Computed values

Compound; Space group; System; observed; Method; Remark; Result
Sn3SrS4; R-3m, #166; -; -; mTASK; -; me* 0.31 m_e
Cd4SSeTe2; R3m, #160; -0.5% biaxial strain in the (0001) plane; -; Stillinger-Weber (force field); -; min. optical phonon freq. at Γ (imag. as negative) 41.72 cm⁻¹
Zn2Cd2S3Se; R3m, #160; -; -; r2SCAN; -; cell volume per atom 23.2 Å³/atom
Bi2Ba2O2Se3; C2/m, #12; -; -; optB88-vdW; doubtful; me* 0.37 m_e
MgBe2SeS2; Cc; +2.4% uniaxial strain along [001]; -; SG4; without LO-TO splitting; maximum zone-center phonon frequency (no LO-TO splitting) 562 cm⁻¹
In4LaY; F-43m; -; -; PBEsol; -; cell volume per atom 25.4 Å³/atom
TeS2 (tellurium disulfide); C2, #5; at 3 GPa; -; r²SCAN+rVV10; -; cell volume per atom 23.6 Å³/atom
VRhZn; P4/nmm; -; -; PBEsol; -; density of states within about 0.4 eV of the Fermi energy 0.671 states/eV per atom
As2Se3 (diarsenic triselenide); P-3m1, #164; -; -; r²SCAN+D3(BJ); -; min. optical phonon freq. at Γ (imag. as negative) 43.79 cm⁻¹
fluorite-type LuH2; Fm-3m; -; -; rMS-RPBEl; -; density of states within about 0.4 eV of the Fermi energy 0.186 states/eV per atom
Cd4PbTe2Se3; Cm, #8; -; -; r2SCAN; doubtful: the cell and its end members may not have kept one structure; E_mix (ref. PbCd4Te5 and PbCd4Se5, both Imm2) -1.021 meV/atom
CdPb4STe4; R-3m, #166; +3% uniaxial strain along [1-100], other dimensions held; -; r²SCAN0+SOC; -; computed band gap 1.14 eV
TaNb2N5; Cmc21; -; -; AM05; doubtful: it includes the strain energy of another functional's geometry; E_mix (ref. Ta3N5 and Nb3N5, both Cmcm) 1.564 meV/atom
SnPb2Se2Te; P3m1, #156; -; -; evGW0@r²SCAN; -; computed band gap 0.53 eV
Al4GeAs2Se; I-42m, #121; -; -; RS-DDH; -; computed band gap 1.83 eV
IrTa2Ti; P42/mmc, #131; -; -; PBEsol; -; "density of states within about 0.2 eV of the Fermi energy 0.697 states/eV per atom; Hill shear modulus 110.4 GPa; VRH Young's modulus 286.7 GPa; elastic stiffness coefficient c11 459.9 GPa; elastic stiffness coefficient c12 126.8 GPa; elastic stiffness coefficient c13 132.5 GPa"
K4H3F; I4/mmm, #139; at 6 GPa; -; r2SCAN; -; static εr 5.0
w-boron nitride; P63mc, #186; +1% biaxial strain in the (11-20) plane; -; PBEsol; -; "energy relative to the unstrained structure 3.552 meV/atom; average in-plane stress (tensile positive) 10.01 GPa"
In4TeN3; Pm-3m, #221; -; -; r2SCAN; -; "crystallographic density Dx 7.380 g cm⁻³; average nearest-neighbor distance 2.606 angstrom; cell parameter a 5.211 angstrom; average nearest-neighbor distance around Te (CN = 6) 2.606 angstrom; average nearest-neighbor distance around N (CN = 6) 2.606 angstrom"
Sn3ZrSe8; R-3m, #166; -; -; LDA; -; cell volume per atom 24.8 Å³/atom
VMo3; Fm-3m; -; -; vdW-DF-cx; -; "density of states within about 0.2 eV of the Fermi energy 0.548 states/eV per atom; mean Fermi speed 6.427 10⁵ m/s"
ordered In0.5Al0.5P; P-4m2, #115; +1.5% biaxial strain in the (110) plane; -; GFN1-xTB (tight binding); -; cell volume per atom 24.0 Å³/atom
TaHf3N4; Pmm2, #25; +2.25% uniaxial strain along [100], other dimensions held; -; PBEsol; -; "λ 0.438; electron MFP at 300 K 6.648 nm"
BeO (beryllium monoxide); P63/m, #176; -; BeO (wurtzite, P63mc): band gap = 10.6 eV; HSE06; -; computed band gap 8.26 eV
Sc4AsP2Bi; P2/m, #10; -; -; PBEsol; -; cell volume per atom 20.4 Å³/atom
AgLi2SO4F; P-42m, #111; -; -; BLYP; -; "harmonic average of the effective mass of holes over crystal directions 1.450 m_e; maximum zone-centre vibrational frequency of the computational cell 965.1 cm⁻¹"
Nb5WC6; P-6m2, #187; -; -; HSE06; -; density of states within about 0.4 eV of the Fermi energy 0.539 states/eV per atom
ordered Hf0.5Zr0.5Mg5; C2/m, #12; -; -; SCAN+rVV10; -; cell volume per atom 21.8 Å³/atom
Ga3AgLi2O6; C2/m, #12; -; -; PBEsol; -; "average nearest-neighbor distance around Ag (CN = 2) 1.965 angstrom; average nearest-neighbor distance around Li (CN = 2) 1.851 angstrom"
ordered Mo0.5W0.5Ge2; Cmmm, #65; -; -; PET-MAD-S 1.6 (machine-learned potential); -; formation energy from the elements 0.02 eV/atom
In3SbTe2 (indium antimony telluride); Immm, #71; at 1 GPa; -; PBEsol; -; cell volume per atom 28.0 Å³/atom
In4GeP2S; I-42m, #121; -; -; r2SCAN; without LO-TO splitting; maximum zone-center phonon frequency (no LO-TO splitting) 316 cm⁻¹